Computed values

Ca2Mg4Te5S (C2/m) by GGA-PBEsol (remark: doubtful) -> mean electron effective mass 0.33 m_e
NbCuIn2 (P4/mmm) by GGA-PBEsol -> resistivity times mean free path, ρλ (mean over directions) 19.79 10⁻¹⁶ Ω m², resistivity times mean free path, ρλ (in the basal plane) 20.02 10⁻¹⁶ Ω m², resistivity times mean free path, ρλ (along c) 19.36 10⁻¹⁶ Ω m², Poisson's ratio (Hill average) 0.277, longitudinal speed of sound in a polycrystal 4.874 km/s, transverse speed of sound in a polycrystal 2.709 km/s
fcc V by PET-OMAD-S (machine-learned potential) -> energy relative to the bcc structure 265.8 meV/atom
Rb2NaGaI4 (P2/m) by GGA-PBEsol -> bulk modulus 15 GPa
SrMgSb (I4/mmm), P = 8 GPa by SOGGA -> volume 25 Å³/atom
Cd2BiSbO6 (R-3) by SevenNet-0 (machine-learned potential) -> shear modulus (Hill average) 53.48 GPa, Young's modulus (Hill average) 140.5 GPa, elastic constant C11 227.1 GPa, elastic constant C12 113.4 GPa, elastic constant C13 81.94 GPa, elastic constant C33 156.3 GPa
PrCo2B2 (I4/mmm) by PET-OMat-S (machine-learned potential) -> volume 13 Å³/atom
TaNbRu4Pt2 (I4/mmm) by r²SCAN -> lowest optical phonon at the zone centre (negative if imaginary) 80.22 cm⁻¹
HfSnPtSe6 (R3), under biaxial strain of -1.2% in the (0001) plane by r²SCAN+D3(BJ) (remark: without LO-TO splitting) -> highest zone-center phonon frequency 235 cm-1
NbPd2Zn (I4/mmm) by HSE -> density of states within about 0.4 eV of the Fermi level 0.598 states/eV per atom
YPdAs (F-43m) by HSE -> calculated smallest direct gap 0.877 eV, hole mass (harmonic mean over directions) 0.129 m_e
Ba2FeAgO6 (Fm-3m) by GGA-PBEsol (remark: not the ground state) -> volume 13 Å³/atom
Ba2Sc2AsP (Imma) by MACE-MPA-0 (machine-learned potential) -> bulk modulus 36 GPa
ScAs3Se6 (R3m) by DFT-LDA -> formation energy -0.5 eV/atom
HgSnSe (P3m1) by HSE -> calculated band gap 0.4 eV
Cs2Na2Cd2Te3Se (C2) by GGA-PBEsol -> mean electron effective mass 0.16 m_e
GdAg2Si2 (I4/mmm) by mBEEF -> net magnetic moment 0.0 μB/atom
RbScCdF6 (P312) by HSE06+BSE -> binding energy of the lowest direct exciton 2.280 eV, energy of the lowest bright exciton 5.034 eV, refractive index at 589 nm with excitons 1.516
HgO (I4/m), at the lattice parameters of CdO by HISS -> calculated band gap 2.6 eV; vs measured: unstrained HgO (Pnma): band gap = 1.9 eV (powder)
Cs2NaLiS2 (P-4m2) by HSE -> calculated smallest direct gap 3.619 eV
wurtzite-derived Mg2PN3, under biaxial strain of -1% in the (100) plane by r²SCAN (remark: without LO-TO splitting) -> highest zone-center phonon frequency 1008 cm-1
Cu2GaAlO4 (P-3m1), at 4 GPa by HSE -> calculated smallest direct gap 3.889 eV
Sc2RuNi (P4/mmm), P = 20 GPa by r²SCAN -> lowest optical phonon at the zone centre (negative if imaginary) 168.6 cm⁻¹
Al5PAs2Sb2 (R3m) by GGA-PBEsol (remark: without LO-TO splitting) -> highest zone-center phonon frequency 420 cm-1